LiNbO3-type ZnSnO3 (R3c), -1% uniaxial strain along [11-20] / GGA-PBEsol / average electron effective mass: 0.19 m0
Li2ZrN2 (P-3m1), +3% uniaxial strain along [11-20] / GLLB-SC / computed bandgap: 3.5 eV
BaSrHf2O6 (Fm-3m) / LDA / bulk modulus K: 188 GPa
GeV2C2Sn (P3m1) / MACE-MPA-0 (machine-learned potential) (remark: without LO-TO splitting) / top zone-centre optical mode: 538 cm^-1
MnCoSi (No. 62) / LDA / computed bandgap: 0.0 eV
FeSe (P63/mmc) / PET-OMat-S (machine-learned potential) / volume per atom: 17 A^3/atom [experiment: volume 17.02 Å³/atom (diffraction)]
ZnCd₃Se₄ (No. 121), -2.4% uniaxial deformation along [110], cell otherwise fixed / PBE+D3(BJ) / computed bandgap: 0.6 eV
h-BN, -1.5% (0001) biaxial strain, out-of-plane dimension fixed / rev-vdW-DF2 / lowest ω_opt(Γ) (< 0 if imaginary): 36.38 cm^-1